DFT results

Crystal, Symmetry, Case, Method, Remark, Result, lab value
Y3Co4As4, Immm, -, optB86b-vdW, -, density of states within about 0.4 eV of the Fermi energy 0.742 states/eV per atom, -
Bi3 Ca7 O2, I4/mmm, "biaxial ε_∥ = +0.8%, (001) plane", HSEsol, -, density of states within about 0.4 eV of the Fermi energy 0.328 states/eV per atom; strain energy per atom 0.797 meV atom⁻¹; average in-plane stress (tensile positive) 0.609 GPa, -
C7H10NO5P, P-1, at 2 GPa, PET-OMAD-S+D3(BJ) (machine-learned potential), without LO-TO splitting, ω_max(Γ) 3156 cm⁻¹, -
Pb1 S2 Se2 Zn3, Pmm2, -, HSE, -, calculated smallest valence-to-conduction band gap at the same k-point 2.266 eV, -
Al1 Nb1 O6 Sr2, I4/mmm, "ordering with P4/mmm symmetry, 100% of pairs unlike", HSE06@PBE, -, calculated electronic band gap 4.96 eV, -
In1 P1 S1, C2/m, -, PBEsol+D3(BJ), -, m_e* 0.23 mₑ, -
Nb3In, Pm-3n, -1% biaxial strain in the (001) plane, GGA-PBEsol, -, volume 18.0 Å³/atom, unstrained Nb3In (Pm-3n): volume 18.64 Å³/atom (diffraction)
CdTiO3, Pnma, +1.6% uniaxial strain along [001], r²SCAN, -, unit-cell parameter a 5.404 angstrom; b-axis length 7.617 angstrom; length of lattice vector c 5.407 angstrom; crystal density 6.215 g cm⁻³; average nearest-neighbour interatomic distance 2.032 angstrom; smallest first-neighbour distance of titanium 1.970 angstrom, "CdTiO3 (Pnma): a = 5.422, b = 7.619, c = 5.307 Å (300 K, high-resolution neutron powder diffraction, on the paper's own axes); unstrained CdTiO3 (orthorhombic, Pnma): density 6.5 g/cm³ (298 K)"
C6H4ClBi3, P-1, -, r²SCAN+D3(BJ), -, hole effective mass m_h* harmonically averaged over directions 0.553 mₑ, -
Pt3 Se4, C2/m, -, HSE12s, -, density of states within about 0.2 eV of the Fermi energy 0.284 states/eV per atom, -
Au1 Cu2 Te6, P-31m, -, r²SCAN, -, crystal density 8.185 g cm⁻³; average nearest-neighbour interatomic distance 2.724 angstrom; unit-cell parameter a 7.047 angstrom; length of lattice vector c 5.141 angstrom; mean Cu-site bond distance (CN = 6) 2.712 angstrom, -
Al1 Ga1 N5 Sc1 Y2, Cm, -, r²SCAN, -, m_e* 1.01 mₑ, -
TiCoSi, P-62m, -1.5% biaxial strain in the (10-10) plane, MACE-MPA-0 (machine-learned potential), -, volume 12.8 Å³/atom, -
As1 Mn4 P1 Sb2, P-3m1, -, GGA-PBEsol, -, volume 15.4 Å³/atom, -
Ga2 Ge2 S5, P-3m1, -, PET-OMat-S (machine-learned potential), doubtful: it includes the strain energy of another functional's geometry, E_form -0.37 eV atom⁻¹, -
Ge3 In4 Pb1 Te4, Pm, "biaxial ε_∥ = +1.5%, (001) plane", rVV10, -, volume 35.2 Å³/atom, -
Sn3Cl4Br2, P-3m1, -, HSE, -, calculated smallest valence-to-conduction band gap at the same k-point 3.104 eV, -
As1 Ba1 O6 V1, P312, -, GGA-PBEsol, -, m_e* 0.95 mₑ, -
Cs2 F6 Pt1, Fm-3m, fixed Cs2NiF6 cell, GGA-PBEsol, -, average nearest-neighbour interatomic distance 2.214 angstrom; mean Pt-site bond distance (CN = 6) 1.952 angstrom, -
O3 Pb1 Sn1, I4/mcm, "biaxial ε_∥ = +0.75%, (001) plane", HSE, -, unit-cell parameter a 5.750 angstrom; length of lattice vector c 8.205 angstrom; crystal density 9.156 g cm⁻³; average nearest-neighbour interatomic distance 2.175 angstrom; smallest first-neighbour distance of lead 2.639 angstrom; largest Pb–ligand distance in the first coordination shell 2.875 angstrom, unstrained O3 Pb1 Sn1 (phase not stated): density 8.1 g/cm³
Ba1 H1 N1 Sr1, Cm, "biaxial ε_∥ = +1%, (010) plane", GGA-PBEsol, -, strain energy per atom 0.811 meV atom⁻¹; average in-plane stress (tensile positive) 0.734 GPa, -
Ba1 Br4 H2 Sr1, P1, "ordering with P1 symmetry, 67% of pairs unlike", GGA-PBEsol, -, volume 27.2 Å³/atom, -
Cr1 Na1 Te2, P-3m1, -, PET-OMat-S (machine-learned potential), -, Voigt–Reuss–Hill shear modulus 21.10 GPa; VRH Young's modulus 53.11 GPa; elastic stiffness coefficient c11 72.00 GPa; elastic stiffness coefficient c12 21.43 GPa; elastic stiffness coefficient c13 22.46 GPa; elastic stiffness coefficient c33 55.21 GPa, -
Au5 Cu5 Sn2, P2, at 7.5 GPa, HSE, -, density of states within about 0.4 eV of the Fermi energy 0.225 states/eV per atom, -